Q: What does LDA give for L12 Fe₃Ge (-2% axial strain in the [001] direction)?
A: The cell volume per atom is 11 Å^3/atom.
Experimentally, unstrained Fe3Ge (P63/mmc) has a volume of 12.21 Å³/atom (diffraction).

Q: What does r2SCAN+D3(BJ) give for As₂S₃O₂ [#15]?
A: The cell volume per atom is 19 Å^3/atom.

Task: estimate the r2SCAN result for Mn₄PtPd₂Ni₃ [#99].
Answer: near-Fermi-level density of states (DOS, window half-width ≈ 0.2 eV) 0.454 states/eV per atom, DOS spin polarization near E_F -31.48 %, Voigt–Reuss–Hill shear modulus 66.04 GPa, Young's modulus E in the Hill approximation 174.3 GPa, second-order elastic constant C11 231.1 GPa and second-order elastic constant C12 97.91 GPa

Q: What does TM give for CrWN₂ [#8] (-2.25% (001) biaxial strain)?
A: The net spin moment is 0.0 μ_B/atom.

Q: What does PBEsol give for TaNb₃Pt₄Si₄ [#6]?
A: The heat of formation is -0.8 eV atom⁻¹.

Task: estimate the PBEsol result for Cu4MnSi2S7 [C2].
Answer: heat of formation -0.5 eV atom⁻¹

Q: What does Stillinger-Weber (force field) give for HgCd₃S₃Te [#160]?
A: The cell volume per atom is 27 Å^3/atom.

Task: estimate the DSH result for Sc₂VAsO₈ [#82] (+2% axial strain in the [001] direction).
Answer: theoretical energy gap 5.4 eV

Task: estimate the vdW-DF3-opt2 result for Ba2Au5BiSb2 [P-4m2] (remark: doubtful: it includes the strain energy of another functional's geometry).
Answer: heat of formation -0.4 eV atom⁻¹

Task: estimate the r2SCAN result for Ga4AlN2P3 [R3m].
Answer: ρ_calc 4.337 g/cc, average nearest-neighbor distance 2.129 Å, cell parameter a 3.578 Å, length of lattice vector c 44.23 Å and avg. NN distance at the P site (4 neighbors) 2.282 Å

Q: What does r2SCAN give for Pd₈AgAu [#10]?
A: The near-Fermi-level density of states (DOS, window half-width ≈ 0.2 eV) is 1.645 states/eV per atom, the Voigt–Reuss–Hill shear modulus is 41.60 GPa, the Young's modulus E in the Hill approximation is 115.5 GPa, the ν_VRH is 0.388, the aggregate compressional wave velocity V_P is 4.272 km/s and the shear sound speed (polycrystalline) is 1.826 km/s.

Task: estimate the SevenNet-0 (machine-learned potential) result for Hf₃VCo₂Ge₃ [#38].
Answer: compression modulus 164 GPa